First-principles data

calcium pyroantimonate [P-1, #2]
functional: PET-OMat-S (machine-learned potential)
remark: without LO-TO splitting
top zone-centre optical mode: 761 1/cm

KSrHgP [F-43m]
functional: DFT (PBEsol)
remark: without LO-TO splitting
top zone-centre optical mode: 162 1/cm

RbAlPH [P6_3mc, #186], -3% (0001) biaxial strain
functional: B3LYP+SOC
remark: without LO-TO splitting
top zone-centre optical mode: 1683 1/cm

dipotassium diselenide [P6_3/mmc, #194]
functional: optPBE-vdW
remark: without LO-TO splitting
top zone-centre optical mode: 235 1/cm

Ca4NBiTe [Cmcm, #63]
functional: PET-OMAD-S (machine-learned potential)
remark: without LO-TO splitting
top zone-centre optical mode: 446 1/cm

Na2HfSeO6 [R-3, #148], in the unit cell of Na2HfTeO6
functional: DFT (PBEsol)
remark: without LO-TO splitting
top zone-centre optical mode: 755 1/cm

MnC2N2SeS [Cm, #8]
functional: rVV10
remark: not the ground state; without LO-TO splitting
top zone-centre optical mode: 2063 1/cm

Ru2NiAl3 [P-3m1, #164]
functional: DFT (PBEsol)
remark: without LO-TO splitting
top zone-centre optical mode: 361 1/cm

CuAuSn [I4/mmm], +1.5% uniaxial strain along [110]
functional: MACE-MPA-0 (machine-learned potential)
remark: without LO-TO splitting
top zone-centre optical mode: 160 1/cm

Y2GeS [I-42d, #122], in the unit cell of In2GeS
functional: PET-MAD-S 1.6 (machine-learned potential)
remark: without LO-TO splitting
top zone-centre optical mode: 324 1/cm

AsAt3 [R-3], at 6 GPa
functional: PET-MAD-S 1.6+D3(BJ) (machine-learned potential)
remark: without LO-TO splitting
top zone-centre optical mode: 173 1/cm

MgBeGe2P4 [I-4, #82]
functional: DFT (PBEsol)
remark: without LO-TO splitting
top zone-centre optical mode: 533 1/cm

RuB [P-6m2]
functional: DFT (PBEsol)
remark: without LO-TO splitting
top zone-centre optical mode: 562 1/cm

zirconium ditelluride [Fd-3m, #227], in the unit cell of TiTe2
functional: hybrid DFT (HSE06)
remark: without LO-TO splitting
top zone-centre optical mode: 235 1/cm

Rb3WO3F3 [R3], +3% shear strain between [1-100] and [11-20]
functional: DFT (PBEsol)
remark: without LO-TO splitting
top zone-centre optical mode: 899 1/cm

Ga2AlB3N2P4 [Cm]
functional: hybrid DFT (HSE06)
remark: without LO-TO splitting
top zone-centre optical mode: 943 1/cm

ZrAuZn [I4mm]
functional: SevenNet-0 (machine-learned potential)
remark: doubtful: it relaxed to a cell whose proportions differ from the given one's by over 8%; without LO-TO splitting
top zone-centre optical mode: 184 1/cm

L12-ordered CoPt3
functional: DFT (LDA)
remark: without LO-TO splitting
top zone-centre optical mode: 211 1/cm

Ni7Cu [Fm-3m, #225], in the unit cell of Ni7Ag
functional: hybrid DFT (HSE06)
remark: without LO-TO splitting
top zone-centre optical mode: 249 1/cm

AlPt2Si2 [C2/m, #12]
functional: DFT (PBEsol)
remark: without LO-TO splitting
top zone-centre optical mode: 473 1/cm

Li4CaAs2 [R-3m, #166]
functional: DFT (PBEsol)
remark: without LO-TO splitting
top zone-centre optical mode: 445 1/cm

Heusler FeCo2Ge [Fm-3m, #225], +1.2% [110] uniaxial strain
functional: DFT (r2SCAN)
remark: without LO-TO splitting
top zone-centre optical mode: 256 1/cm

LiTiPdAl [F-43m, #216]
functional: PET-MAD-S 1.6+D3(BJ) (machine-learned potential)
remark: without LO-TO splitting
top zone-centre optical mode: 435 1/cm

CrNi2Ag [P4/mmm, #123]
functional: hybrid DFT (HSE06)
remark: without LO-TO splitting
top zone-centre optical mode: 296 1/cm

MnInAl2 [I4/mmm, #139]
functional: DFT (r2SCAN)
remark: without LO-TO splitting
top zone-centre optical mode: 270 1/cm

MgZn2S3 [P3m1, #156], +1% equibiaxial strain in (0001), other strain components zero
functional: DFT (PBEsol)
remark: without LO-TO splitting
top zone-centre optical mode: 370 1/cm

InAl2BN4 [P-42m]
functional: DFT (PBEsol)
remark: without LO-TO splitting
top zone-centre optical mode: 731 1/cm

Ca6Mg2N [Fm-3m, #225]
functional: SOGGA
remark: without LO-TO splitting
top zone-centre optical mode: 322 1/cm

CoAlSb [F-43m, #216]
functional: DFT (PBEsol)
remark: without LO-TO splitting
top zone-centre optical mode: 267 1/cm

Ti2Sn [P6_3/mmc, #194], -3% (0001) biaxial strain
functional: PET-OMat-S (machine-learned potential)
remark: without LO-TO splitting
top zone-centre optical mode: 285 1/cm

Ca2Na2SeTeF2 [P4mm]
functional: SevenNet-0 (machine-learned potential)
remark: without LO-TO splitting
top zone-centre optical mode: 309 1/cm

10H-SiC [P3m1]
functional: DFT (PBEsol)
remark: without LO-TO splitting
top zone-centre optical mode: 942 1/cm
experimental value: SiC (3-layer polytype, F-43m): highest zone-centre phonon = 795 cm⁻¹ (Raman)